First-principles data

G0W0 from HSE06 predicts that Sm4GaSbS9 in Aea2 (on the r2SCAN structure) (remark: 4f levels left out) has a calculated bandgap of 3.68 eV. Experiment gives it a band gap of 2.23 eV (orthorhombic).
revPBE predicts that molybdenum antimonide (Mo3Sb7) in Im-3m, no. 229 has an E_form of 0.02 eV atom⁻¹.
r2SCAN+rVV10 gives cyanospinel potassium zinc cyanide an E_form of -0.20 eV atom⁻¹. Experiment gives it a formation enthalpy of -100 kJ/mol (298 K).
AM05 predicts that Fe2Ge3 in P-4c2, no. 116 has an E_form of -0.22 eV atom⁻¹.
HSE06 hybrid DFT gives InSb2Se4Br in C2/m, no. 12 a calculated Eg (direct) of 1.72 eV. As measured, it has a band gap of 1.35 eV (UV-vis diffuse reflectance).
r2SCAN meta-GGA gives SnP2S6 in R3, no. 146 an average volume per atom of 24.0 Å³ per atom.
MS2 predicts that L12 ZrRh3 in Pm-3m has a length of lattice vector a of 3.915 Å. In the lab, ZrRh3 (Pm-3m) shows a = 3.887 Å (Cu3Au-type, rhodium-rich end of homogeneity range).
PBE0 gives chalcopyrite copper indium diselenide in I-42d, no. 122 a polycrystalline shear modulus G of 23.9 GPa, an aggregate Young's modulus of 63.1 GPa, a polycrystalline Poisson's ratio ν of 0.319, a single-crystal elastic constant C11 of 76.1 GPa, a single-crystal elastic constant C12 of 47.8 GPa and a single-crystal elastic constant C13 of 48.8 GPa. In the lab, it shows a shear modulus of 21.81 GPa (polycrystal, 295 K, from pulse-echo speeds of sound), a Young's modulus of 68.8 GPa (chalcopyrite, ultrasound) and a Poisson's ratio of 0.35 (polycrystal, 295 K, from pulse-echo speeds of sound).
HSE06+D3, Reuss's bound, as under hydrostatic pressure gives dicalcium nitride (Ca2N) in R-3m, no. 166 a bulk modulus B of 38 GPa. Experiment gives Ca2N (R-3m) a bulk modulus of 48.9 GPa (powder, synchrotron XRD in a diamond anvil cell without pressure medium).
vdW-DF2 predicts that Sr2CdGe2OS6 in P-421m has an E_form of -1.34 eV atom⁻¹.
r2SCAN+D3 gives lanthanum orthophosphate (LaPO4) in P2_1/c, no. 14 (remark: of the electrons alone, at long wavelengths) a refr. index of 1.83 and an optical birefringence of 0.0574. In experiments on it, the refractive index is 1.785 (monazite, at 589 nm, least principal value).
HSE06+D3 gives BaFe2Se3 in Pnma a calculated Eg (direct) of 1.99 eV. Measurements on it find a band gap of 0.25 eV (single crystal, 300 K, optical conductivity onset from reflectivity).
HSE06+D3 gives SnSr2Se5 in P2_12_12, no. 18 an E_form of -1.41 eV atom⁻¹.
r2SCAN+D4 gives CsCl-type cesium iodide in Pm-3m, no. 221 a polycrystalline shear modulus G of 8.01 GPa, an aggregate Young's modulus of 19.9 GPa, a polycrystalline Poisson's ratio ν of 0.243, a single-crystal elastic constant C11 of 25.1 GPa, a single-crystal elastic constant C12 of 6.8 GPa and a single-crystal elastic constant C13 of 6.8 GPa. Experimentally, it has a shear modulus of 7.3 GPa (CsCl type), a Young's modulus of 18 GPa, a Poisson's ratio of 0.27 (cubic, 293 K, polycrystalline average calculated from single-crystal elastic data), a C11 of 24.6 GPa (B2, single crystal, 298 K) and a C12 of 6.61 GPa (CsCl type, single crystal, 298 K, adiabatic).
BEEF-vdW gives orthorhombic perovskite scandium aluminate a polycrystalline shear modulus G of 116 GPa, an aggregate Young's modulus of 292 GPa, a polycrystalline Poisson's ratio ν of 0.259, a single-crystal elastic constant C11 of 419 GPa, a single-crystal elastic constant C12 of 140 GPa and a single-crystal elastic constant C13 of 121 GPa. As measured, it has a shear modulus of 140 GPa (perovskite, isotropic aggregate value).
PBEsol+U gives fluorite terbium dioxide in Fm-3m, no. 225 (valence configuration includes 4f) an average volume per atom of 12.2 Å³ per atom. In the lab, TbO2 (Fm-3m) shows a volume of 11.85 Å³/atom (diffraction).
optB86b-vdW gives rock-salt BaO in Fm-3m an E_form of -2.75 eV atom⁻¹. In the lab, BaO (Fm-3m) shows a formation enthalpy of -548 kJ/mol (quoted experimental value).
r2SCAN+rVV10 with independent particles and r2SCAN+rVV10's gap gives zinc-blende indium(III) phosphide in F-43m, no. 216 (based on the r²SCAN-rVV10 crystal structure) (remark: at long wavelengths) a refr. index of 3.14 and an optical birefringence of 0.000. In experiments on it, the refractive index is 3.1.
HSE06 hybrid DFT predicts that CsCl-type AgLa in Pm-3m, no. 221 has an average volume per atom of 28.4 Å³ per atom. Experimentally, AgLa (Pm-3m) has a volume of 26.58 Å³/atom (diffraction).
B3LYP predicts that Cu3Mg(OH)6Cl2 in P-3m1 has a total magnetic moment per atom of 0.17 Bohr magnetons per atom.
vdW-DF2 gives YNi2B2C in I4/mmm an E_form of -0.49 eV atom⁻¹.
r2SCAN meta-GGA predicts that 1T-vanadium dichloride has a length of lattice vector a of 3.579 Å and a c-axis length of 6.109 Å. Experiment gives it a = 3.601, c = 5.835 Å (CdI2 type).
MS2 gives gamma-cuprous bromide a single-crystal elastic constant C33 of 56.8 GPa, a single-crystal elastic constant C44 of 16.5 GPa and a single-crystal elastic constant C66 of 16.5 GPa. As measured, CuBr (F-43m) has a C44 of 14.7 GPa.
r2SCAN0 predicts that scheelite zirconium germanate has a bulk modulus B of 246 GPa. In experiments on ZrGeO4 (I41/a), the bulk modulus is 238 GPa.